Calculated properties

Within vdW-DF-cx, cubic Al2Lu6O (space group #225) is found to have an electronic density of states near the Fermi level (within about 0.2 eV) of 0.797 states/eV per atom.

tetragonal CoMoTiHf (space group #99) was studied in DFT-r2SCAN, where its electronic density of states near the Fermi level (within about 0.2 eV) equals 0.827 states/eV per atom, its mean Fermi speed equals 3.860 10⁵ m/s, its electron spin polarization in an energy window around EF equals -1.20 % and its largest atomic spin magnetic moment equals 1.232 Bohr magnetons.

Within HISS, Ba2Au (space group I4/mmm) is found to have an electronic density of states near the Fermi level (within about 0.2 eV) of 0.793 states/eV per atom and a mean Fermi speed of 4.753 10⁵ m/s.

trigonal Nb2Ta2CN (space group #156) was studied in r²SCAN+SOC, where its electronic density of states near the Fermi level (within about 0.2 eV) equals 0.378 states/eV per atom.

Within DFT-HSE06, trigonal PdPt3Y2Si2 (space group #156) (lattice parameters set to Y2Pt3PdGa2 values) is found to have an electronic density of states near the Fermi level (within about 0.2 eV) of 0.369 states/eV per atom.

Within rMS-RPBEl, hexagonal TiSe (space group #194) (-0.5% uniaxial deformation along [0001]) is found to have an electronic density of states near the Fermi level (within about 0.2 eV) of 0.557 states/eV per atom, a mean Fermi speed of 2.503 10⁵ m/s, a total energy per atom referenced to zero strain of 0.256 meV per atom and a uniaxial stress σ (positive in tension) of -0.940 GPa.

Within DFT-HSE06, cubic Pd3V (space group #221) (+2.25% uniaxial deformation along [111]) (remark: not the ground state) is found to have an electronic density of states near the Fermi level (within about 0.2 eV) of 0.707 states/eV per atom, an electron spin polarization in an energy window around EF of 35.15 % and a largest atomic spin magnetic moment of 2.213 Bohr magnetons.

Within MS2, γ-MoC ((10-10) plane strained biaxially by +3%) is found to have an electronic density of states near the Fermi level (within about 0.2 eV) of 0.213 states/eV per atom, a mean Fermi speed of 5.214 10⁵ m/s, a total energy per atom referenced to zero strain of 43.79 meV per atom and an average in-plane normal stress (+ tensile, − compressive) of 21.78 GPa.

Sc2N (space group P63mc) was studied in OFR2, where its electronic density of states near the Fermi level (within about 0.2 eV) equals 0.727 states/eV per atom.

B19 PtTi (space group #51) ((001) plane strained biaxially by -1%) was studied in DFT (LDA), where its electronic density of states near the Fermi level (within about 0.2 eV) equals 0.996 states/eV per atom and its mean Fermi speed equals 3.414 10⁵ m/s.

Within vdW-DF-C09, TiSn (space group P63/mmc) is found to have an electronic density of states near the Fermi level (within about 0.2 eV) of 0.653 states/eV per atom and a mean Fermi speed of 2.882 10⁵ m/s.

Within DFT-r2SCAN, tetragonal MnBaAs (space group #129) (lattice parameters set to BaMnP values) is found to have an electronic density of states near the Fermi level (within about 0.2 eV) of 0.747 states/eV per atom, an electron spin polarization in an energy window around EF of 13.69 % and a largest atomic spin magnetic moment of 3.189 Bohr magnetons.

Within DFT-PBEsol, rhombohedral ordered InP0.25Sb0.75 (space group #160) ((0001) plane strained biaxially by -4.5%) is found to have an electronic density of states near the Fermi level (within about 0.2 eV) of 0.068 states/eV per atom, a total energy per atom referenced to zero strain of 41.38 meV per atom and an average in-plane normal stress (+ tensile, − compressive) of -4.791 GPa.

Within DFT-r2SCAN, hcp Co (space group #194) (-2% uniaxial deformation along [1-100]) is found to have an electronic density of states near the Fermi level (within about 0.2 eV) of 0.782 states/eV per atom, an electron spin polarization in an energy window around EF of -67.97 %, a largest atomic spin magnetic moment of 1.839 Bohr magnetons, a total energy per atom referenced to zero strain of 2.349 meV per atom and a uniaxial stress σ (positive in tension) of -3.162 GPa. Measurements on unstrained Co (P63/mmc) find an ordered moment of 1.71 μB (powder, for Co).

Within DFT-HSE06, tetragonal SnAg2Au (space group #119) is found to have an electronic density of states near the Fermi level (within about 0.2 eV) of 0.180 states/eV per atom and a mean Fermi speed of 12.40 10⁵ m/s.

Within DFT-r2SCAN, trigonal InGeAlTe3 (space group #156) is found to have an electronic density of states near the Fermi level (within about 0.2 eV) of 0.193 states/eV per atom, an intraband plasma energy for polarisation parallel to the c axis of 2.376 eV, a direction-averaged ρλ of 63.44 10⁻¹⁶ Ω m², a basal-plane resistivity scaling figure of merit (ρ0λ) of 65.44 10⁻¹⁶ Ω m² and an out-of-plane (c-axis) ρλ product of 59.79 10⁻¹⁶ Ω m².

cubic GaCo (space group #198) was studied in r²SCAN+rVV10, where its electronic density of states near the Fermi level (within about 0.2 eV) equals 0.774 states/eV per atom, its electron spin polarization in an energy window around EF equals -54.30 % and its largest atomic spin magnetic moment equals 1.108 Bohr magnetons.

Within AM05, α-Ti (space group P63/mmc) is found to have an electronic density of states near the Fermi level (within about 0.2 eV) of 1.138 states/eV per atom and a mean Fermi speed of 2.673 10⁵ m/s.

monoclinic Au3Pt (space group #12) (+2.4% (001) biaxial strain, out-of-plane dimension fixed) was studied in optB88-vdW (remark: doubtful: the average over energy may be far from the value at the Fermi level itself, and can even change the other way), where its electronic density of states near the Fermi level (within about 0.2 eV) equals 0.398 states/eV per atom.

Within MVS, rhombohedral ordered InAs0.4Sb0.6 (space group #166) is found to have an electronic density of states near the Fermi level (within about 0.2 eV) of 0.433 states/eV per atom.

Within DFT-HSE06, Al2Sn2Se3S (space group Fmm2) (-4.5% uniaxial strain along [010], other dimensions held) is found to have an electronic density of states near the Fermi level (within about 0.2 eV) of 0.213 states/eV per atom, a total energy per atom referenced to zero strain of 8.475 meV per atom and a uniaxial stress σ (positive in tension) of -2.598 GPa.

orthorhombic W3VCN3 (space group #38) (lattice parameters set to NbW3CN3 values) was studied in DFT-HSE06, where its electronic density of states near the Fermi level (within about 0.2 eV) equals 0.356 states/eV per atom.

hexagonal AlCu3 (space group #194) was studied in DFT-r2SCAN, where its electronic density of states near the Fermi level (within about 0.2 eV) equals 0.291 states/eV per atom.

HfSi2 (space group P6422) was studied in DFT-PBEsol, where its electronic density of states near the Fermi level (within about 0.2 eV) equals 0.353 states/eV per atom.

Within vdW-DF3-opt1, Hf3SSe4Te (space group P3m1) (+1% uniaxial strain along [11-20]) is found to have an electronic density of states near the Fermi level (within about 0.2 eV) of 0.190 states/eV per atom.

AuPd4In (space group P3m1) was studied in DFT-r2SCAN, where its electronic density of states near the Fermi level (within about 0.2 eV) equals 0.918 states/eV per atom, its ħω_p (directional average) equals 4.533 eV, its ħω_p,ab equals 4.716 eV, its intraband plasma energy for polarisation parallel to the c axis equals 4.143 eV, its direction-averaged ρλ equals 10.87 10⁻¹⁶ Ω m² and its basal-plane resistivity scaling figure of merit (ρ0λ) equals 8.895 10⁻¹⁶ Ω m².

Co2Pt2IrAl (space group P4mm) was studied in DFT-r2SCAN, where its electronic density of states near the Fermi level (within about 0.2 eV) equals 0.740 states/eV per atom, its electron spin polarization in an energy window around EF equals -43.20 % and its largest atomic spin magnetic moment equals 2.159 Bohr magnetons.

TaZr2CN2 (space group Imm2) was studied in DFT-HSE06, where its electronic density of states near the Fermi level (within about 0.2 eV) equals 0.250 states/eV per atom.

Within HSE12s, orthorhombic Al2LiTi3 (space group #65) (lattice parameters set to Ti3ZnAl2 values) is found to have an electronic density of states near the Fermi level (within about 0.2 eV) of 0.706 states/eV per atom.

tetragonal SnGdC (space group #129) (lattice parameters set to GdSnO values) was studied in optB86b-vdW+U, where its electronic density of states near the Fermi level (within about 0.2 eV) equals 0.611 states/eV per atom and its largest atomic spin magnetic moment equals 6.853 Bohr magnetons.

Within SCAN, orthorhombic ordered Sn0.375Ge0.625 (space group #25) is found to have an electronic density of states near the Fermi level (within about 0.2 eV) of 0.067 states/eV per atom.

alpha-FeSi2 (-2.4% (001) biaxial strain, out-of-plane dimension fixed) was studied in DFT-r2SCAN, where its electronic density of states near the Fermi level (within about 0.2 eV) equals 0.343 states/eV per atom, its mean Fermi speed equals 2.873 10⁵ m/s, its total energy per atom referenced to zero strain equals 21.38 meV per atom and its average in-plane normal stress (+ tensile, − compressive) equals -12.40 GPa.